| Crystal | Symmetry | System | Functional | Remark | Result | expt. |
|---|---|---|---|---|---|---|
| Tl2SrTiS4 | I-42m | - | r²SCAN+rVV10 | - | E_f -1.31 eV atom⁻¹ | - |
| orthorhombic Sr2Ge | Pnma | - | perturbation theory (r²SCAN) | - | electronic dielectric constant supplied to AMSET 12.8 | - |
| Zr₂MnCl₆ | P3̄m1, #164 | temperature: 300 | r²SCAN+U+rVV10 | without scattering by spins | maximum directional κL at 300 K from the r2SCAN+U phonon Boltzmann transport equation 20.78 W/m·K; r2SCAN+U BTE mean phonon thermal conductivity at 300 K neglecting phonon-isotope scattering 15.00 W/m·K; lattice thermal conductivity along the a axis at 300 K from the Boltzmann transport equation with r2SCAN+U 20.78 W/m·K; κ_lat,b (300 K, BTE, r²SCAN+U) 20.78 W/m·K; κL along c at 300 K (r2SCAN+U, phonon BTE) 0.86 W/m·K | - |
| In₃PdRh₂Ge₄ | I4/mmm, #139 | (112) surface | r²SCAN | - | surface formation energy 0.94 J/m^2 | - |
| Hg₃S₂O₆ | P1̄, #2 | - | rev-vdW-DF2 | - | volume per atom 17.4 Å³ per atom | - |
| Pd2Ga2O7 | C2/m | (100) surface | r²SCAN | - | valence band maximum below the vacuum level 7.87 eV | - |
| Sc₂Te₃ (scandium sesquitelluride) | Immm, #71 | - | HSE06+D3 | - | volume per atom 28.1 Å³ per atom | Sc2Te3 (Fddd): volume = 29.41 Å³/atom (298 K, diffraction) |
| NiSi3P4 | Pmn21 | - | r²SCAN with the gap of HSE06, with independent particles | - | film extinction coefficient at 365 nm 2.51; thin-film refractive index (n) at λ = 365 nm 3.75 | - |
| ordered Mg₀.₂₅Zn₀.₇₅Sb | Pc, #7 | temperature: 600, bands: hse06, carriers: holes, doping: 19 | phonons at Γ and the response to a field (r²SCAN+rVV10) | - | static permittivity entered in the AMSET transport calculation 25.6; effective polar optical phonon energy 16 meV | - |
| Al₂TaHf₃C₂ | P3m1, #156 | - | r²SCAN | - | modulus of rigidity (G) 119 GPa; elastic modulus (E) 286 GPa | - |
| TeS₂ (tellurium disulfide) | P3̄m1, #164 | - | HSE06+D3 | - | calculated band gap 0.51 eV | - |
| Be₂LiBO₄ | Pmn2₁, #31 | - | r²SCAN | - | bulk modulus B 199 GPa | - |
| KLaTe2 | R-3m | temperature: 300 | Boltzmann equation in PET-MAD, on a structure that the potential relaxed and DFT didn't | - | direction-averaged lattice thermal conductivity at 300 K from the phonon BTE with a machine-learning interatomic potential 2.38 W/m·K; maximum directional lattice thermal conductivity κ_lat at T = 300 K (BTE with MLIP force constants) 2.87 W/m·K; smallest eigenvalue of κ_lat (ML potential, phonon BTE, T = 300 K) 1.41 W/m·K; ratio of maximum to minimum directional lattice thermal conductivity at 300 K from the Boltzmann transport equation with a machine learning interatomic potential 2.03; Tr(κL)/3 of the isotope-pure crystal at 300 K from the phonon Boltzmann equation with an ML interatomic potential 2.42 W/m·K; average phonon linewidth-to-frequency ratio at 300 K from the Boltzmann transport equation with a machine-learned interatomic potential 1.59 % | - |
| BeAl₂O₄ (beryllium aluminium oxide) | Pnma, #62 | - | r²SCAN | - | net magnetic moment μ 0.00 μB/atom | - |
| Hf7Te2S | R-3m | - | anisotropic Eliashberg theory in r²SCAN | - | superconducting transition temperature from anisotropic Eliashberg theory with the r2SCAN functional 5.0 K | - |
| Ni₄Na₃K₃O₈ | Cm, #8 | temperature: 300 | Boltzmann equation in PET-OMat, on a structure that the potential relaxed and DFT didn't | - | direction-averaged lattice thermal conductivity at 300 K from the phonon BTE with a machine-learning interatomic potential 1.19 W/m·K; maximum directional lattice thermal conductivity κ_lat at T = 300 K (BTE with MLIP force constants) 2.12 W/m·K; smallest eigenvalue of κ_lat (ML potential, phonon BTE, T = 300 K) 0.45 W/m·K; ratio of maximum to minimum directional lattice thermal conductivity at 300 K from the Boltzmann transport equation with a machine learning interatomic potential 4.67; Tr(κL)/3 of the isotope-pure crystal at 300 K from the phonon Boltzmann equation with an ML interatomic potential 1.20 W/m·K; average phonon linewidth-to-frequency ratio at 300 K from the Boltzmann transport equation with a machine-learned interatomic potential 7.51 % | - |
| Bi3IrO7 | Cmcm | - | r²SCAN | - | Ep,mid/Ep,max of the three principal plasma energies 0.98; fraction of incident solar radiation absorbed by a flat surface 72 %; visible light transmittance of a film 10 nm thick 81 %; localized surface plasmon resonance quality factor −ε1/ε2 at 633 nm 0.00; reflectance at 633 nm 13 %; reflectance difference between polarizations at 633 nm 5 points | - |
| trirutile magnesium ditantalate | - | temperature: 300, grain: 20 | r²SCAN | - | r2SCAN-BTE phonon thermal conductivity at 300 K, maximised over all directions 6.66 W/m·K; isotope-pure κph at T = 300 K, averaged over directions (BTE, r2SCAN) 6.34 W/m·K; r2SCAN BTE 4ph share of heat-carrying phonon scattering at T = 300 K 14.4 %; cutoff MFP giving half of the total lattice thermal conductivity at 300 K by the BTE with the r2SCAN meta-GGA 20.8 nm; κL along a at 300 K (BTE, r2SCAN) 6.66 W/m·K; lattice thermal conductivity along the b axis at 300 K (BTE, r2SCAN) 6.66 W/m·K | - |
| InCsO₂ | Pnma, #62 | - | r²SCAN | - | modulus of rigidity (G) 11 GPa; elastic modulus (E) 31 GPa | - |
| Hf₂O₂F₆ | Cmmm, #65 | - | HSE06 | - | calculated minimum direct band gap 4.93 eV | - |
| SbBr₄ | Fd3̄m, #227 | (331) surface | r²SCAN+rVV10 | - | surface formation energy 0.10 J/m^2 | - |
| Al₄CoMg | Pmma, #51 | pair: Al Mg | PET-OMATPES, in a cluster expansion on structures that the potential relaxed and DFT didn't | or higher | T for full site disorder (MLIP-based CE) 4000 K | - |
| AlCrF6 | P312 | - | r²SCAN+U | the magnetic order is undecided | net magnetic moment μ 0.38 μB/atom | - |
| ScAlO₃ (scandium orthoaluminate) | R3c, #161 | - | r²SCAN | - | volumetric mass density 4.08 g/cm³; energy relative to competing phases 55 meV per atom; cohesive energy (E_coh) 6.76 eV atom⁻¹ | ScAlO3 (perovskite, Pnma): density = 4.28 g/cm³ |